DFT results

Calculations on NaZnAsO$_{4}$ (100) [I$\bar{4}$] (5.1-Å-thick slab) with GGA-PBEsol yield a calculated smallest direct gap of 3.135 eV.
Calculations on K$_{2}$OsO$_{2}$Cl$_{4}$ (101) [I4/mmm] (16.3-Å-thick slab) with HISS yield a calculated smallest direct gap of 4.168 eV.
Calculations on Hf4ZrS10 [C2/m] with DFT-LDA yield a calculated smallest direct gap of 0.953 eV.
With r2SCAN+D3(BJ), we obtain for an isolated sheet of TaSe$_{2}$H [R3m] (1-layer slab) a calculated smallest direct gap of 2.893 eV.
Calculations on AgIn$_{2}$Te$_{3}$I (010) [Cm] (4.4-Å-thick slab) with HSE06 hybrid DFT yield a calculated smallest direct gap of 2.035 eV.
With r2SCAN+D3(BJ), we obtain for Mo$_{5}$Se$_{8}$Te$_{2}$ [Cm] (remark: doubtful: the k-points may have missed a band edge, or a crossing of bands) a calculated smallest direct gap of 1.484 eV.
With HSE03, we obtain for Be$_{2}$SeTe (110) [I$\bar{4}$2d] (9.5-Å-thick slab) a calculated smallest direct gap of 2.962 eV.
Calculations on Pb$_{3}$Sn$_{2}$SeTe$_{4}$ (100) [Imm2] (8.9-Å-thick slab) with TM yield a calculated smallest direct gap of 0.597 eV.
With r2SCAN meta-GGA, we obtain for CsClF$_{6}$ (11$\bar{2}$0) [R$\bar{3}$m] (8.6-Å-thick slab) a calculated smallest direct gap of 3.007 eV.
Calculations on CdAt$_{2}$ [P$\bar{3}$m1] with HLE16 yield a calculated smallest direct gap of 2.581 eV.
In the lab, bulk KTaO3 (Pm-3m) shows a smallest direct gap of 4.15 eV (295 K, spectroscopic ellipsometry). Calculations on the (11$\bar{2}$0) facet of KTaO$_{3}$ (potassium tantalum oxide) [R$\bar{3}$] (8.1-Å-thick slab) with rev-vdW-DF2 yield a calculated smallest direct gap of 4.238 eV.
With TASK, we obtain for KAuO$_{2}$ (potassium gold oxide) [Cmcm] a calculated smallest direct gap of 2.623 eV.
Calculations on Pb$_{4}$S$_{3}$Se (010) [P2$_{1}$/m] (8.4-Å-thick slab) with GGA-PBEsol yield a calculated smallest direct gap of 1.222 eV.
Experiment gives Pb2SnSe3 (alloy, Fm-3m) a band gap of 0.1 eV (film, doped, 2 K, infrared Landau-level magneto-spectroscopy). Calculations on the (010) facet of Pb$_{2}$SnSe$_{3}$ (lead tin selenide) [Cmmm] (9.1-Å-thick slab) with r2SCAN meta-GGA yield a calculated smallest direct gap of 0.445 eV.
Calculations on monoclinic Na$_{3}$ScF$_{6}$ (001) (4.1-Å-thick slab) with DFT-LDA yield a calculated smallest direct gap of 6.086 eV.
Calculations on MgZn$_{2}$Se$_{3}$ (magnesium zinc selenide) [I$\bar{4}$m2] with HSE06 hybrid DFT yield a calculated smallest direct gap of 2.678 eV.